DFT results

As measured, unstrained HfO2 (monoclinic, P21/c) has a smallest direct gap of 5.61 eV (powder, 300 K, diffuse reflectance). With HSE06, we obtain for hafnium(IV) oxide [P42/nmc] (+1.6% [110] uniaxial strain) a theoretical smallest direct gap of 6.318 eV, an energy relative to the unstrained cell of 4.001 meV/atom and a uniaxial stress, positive in tension of 7.699 GPa. When unstrained HfCl4 (P2/c) is measured, the volume is 27.35 Å³/atom (diffraction). With PET-MAD-S 1.6+D3(BJ) (machine-learned potential), we obtain for hafnium(IV) chloride [P2/c] ((001)-plane biaxial strain: +2%) a volume of 28 Å³ per atom. Calculations on Al5Co4Fe [P4/mmm] with r2SCAN yield a theoretical band gap of 0.0 eV. Calculations on CaBaSb [P4/nmm] with HSE06 yield a density of states within about 0.2 eV of the Fermi level of 1.433 states/eV per atom. With optPBE-vdW, we obtain for C6H11Cl3O2 [P21/c] (at 1 GPa) a theoretical band gap of 5.3 eV. Calculations on antimony(V) chloride [P63/mmc] (1.5 GPa) with r²SCAN+D3(BJ) yield a theoretical band gap of 1.8 eV. Calculations on IrPtGeSi [Pm] with r2SCAN yield a lattice constant a of 5.535 Å, a lattice constant b of 3.605 Å, a lattice constant c of 6.135 Å, a density of 13.24 g/cm³, a mean distance to the nearest neighbour of 2.438 Å and a β of the conventional cell of 90.17 °. Calculations on WZnSe4 [P2/c] with PET-OMAD-S (machine-learned potential) (remark: without LO-TO splitting) yield a highest zone-center phonon of 265 cm⁻¹.